1. NaMgH3 [Fd-3m]: HSE06 hybrid DFT theoretical least direct gap 2.48 eV
2. NaSbSe2 [C2/c], neutral Se vacancy: r2SCAN+rVV10 change of the net moment by a vacancy 0.00 μB
3. lithium chlorate (LiClO3) [No. 148]: optB86b-vdW theoretical band gap 4.80 eV
4. Mg3Pd5 (041) surface [No. 55]: r2SCAN meta-GGA work function 4.26 eV
5. BaYInTe4 [Pnma]: r2SCAN+rVV10 volume 34.3 Å³/atom
6. LiCu3TiSe4 [No. 215]: r2SCAN meta-GGA density 5.01 g/cm³, energy above competing phases -43 meV/atom, cohesive energy 3.94 eV/atom
7. Zr5Sn13O36 [P-1]: HSE06 hybrid DFT theoretical least direct gap 4.19 eV
8. PbTiO4 [No. 14]: r2SCAN meta-GGA energy of formation -2.08 eV/atom
9. Sc2ZrAl [No. 139]: DFT (PBE) energy of formation -0.23 eV/atom
10. palladium(II) selenide (PdSe) [No. 166]: r2SCAN+rVV10 volume 19.3 Å³/atom; vs experiment: PdSe (P42/mbc): volume = 19.50 Å³/atom (153 K, diffraction)
11. ZrCu2As2 [No. 164]: r2SCAN meta-GGA volume 17.1 Å³/atom
12. Mg3Ti2O5 (001) surface [No. 139]: r2SCAN meta-GGA surface energy 0.97 J/m2
13. Na2Hg3S4 [No. 61]: HSE06 hybrid DFT theoretical band gap 2.21 eV
14. Ba3AlSnF5 [R-3m]: DFT-LDA volume 20.8 Å³/atom
15. ThIrGe2 [No. 71]: r2SCAN meta-GGA energy of formation -0.88 eV/atom
16. CuGaSe2, doped with 10^19 cm⁻³ Be, grown at 880 °C with anion share 0.62 and copper share 1: HSE (33% exact exchange) defect energies with mass action (remark: in holes, at the solubility limit) log10 of the doping limit per cm³ 19.86
17. ThZrCu4Sn2 [No. 187]: DFT (PBE) density 9.02 g/cm³, energy above competing phases 11 meV/atom, cohesive energy 4.44 eV/atom, states at Fermi level 0.15 per eV per atom
18. scandium diiodide (ScI2) [No. 164]: r2SCAN+rVV10 volume 33.1 Å³/atom
19. CdI2-type magnesium iodide (0001) surface: r2SCAN+rVV10 surface energy 0.10 J/m2
20. CaYNi4 [No. 216], H_i: DFT (PBE) binding energy of one added H atom 0.35 eV, volume that one added H atom takes up 4.9 Å³, change of the cell's net moment with one H atom added 0.00 μB
21. Pb2SnClF5 [No. 99]: HSE06+D3 energy of formation -2.18 eV/atom
22. sodium indate (NaInO2) [No. 166]: DD-r2SCANH with spin-orbit coupling theoretical band gap 4.94 eV; vs experiment: band gap = 3.9 eV (powder)
23. InP on GaInAs2 at +0.25% strain, cation first, with Si–Si pairs: VASP (PBE) (remark: positive if it keeps its carrier in the second material) valence band offset 0.872 eV
24. Sr3SbBO3 [No. 194]: HSE06 hybrid DFT theoretical band gap 2.93 eV